First-principles data

Li₄RaSb₂ (#166) by r2SCAN meta-GGA => calculated band gap 0.88 eV
Rb₂NaTiOF₅ (#107) by PBEsol+DMFT => calculated band gap 4.68 eV
tetragonal SrCuO₂, biaxial ε∥ = -1.6%, (001) plane by PET-OMAD-S (machine-learned potential) => lowest optical phonon at the zone centre (negative if imaginary) 153.2 cm⁻¹
BeZn₂S₃ (#44) by BLYP+U => lowest optical phonon at the zone centre (negative if imaginary) 93.92 cm⁻¹, mean electronic relative permittivity 5.566, long-wavelength refractive index (mean over directions) 2.359
β-RbCuC₂ by HSE06 hybrid DFT => volume 25.9 Å³ per atom [experimental value: volume 24.47 Å³/atom (diffraction)]
ordered CaAs₀.₂₅P₂.₇₅ (#1), biaxial ε∥ = +1%, (100) plane by DFT (PBEsol) => volume 21.4 Å³ per atom
ordered LiBa₀.₂₅Sr₀.₇₅P (#12) by PET-OMAD-S (machine-learned potential) => volume 22.4 Å³ per atom
Cd₆ZnS₇ (#160) by HSE06 hybrid DFT => formation energy -0.80 eV per atom
NiSnO₃ (nickel(II) stannate) (#148), under uniaxial strain of -0.75% in the [112̄0] direction by r2SCAN+rVV10 => largest spin moment on one atom 1.694 μB
Sn₆S₃Te₂Se (#8) by DFT (PBEsol) => volume 26.4 Å³ per atom
LiCaRuGa₃ (#160), biaxial ε∥ = +1.5%, (0001) plane by OFR2 => density of states within about 0.2 eV of the Fermi level 0.634 states/eV per atom
V2MoO8 (Cmm2), +2% uniaxial strain along [100] by r2SCAN meta-GGA (remark: without LO-TO splitting) => highest zone-center phonon frequency 1001 cm⁻¹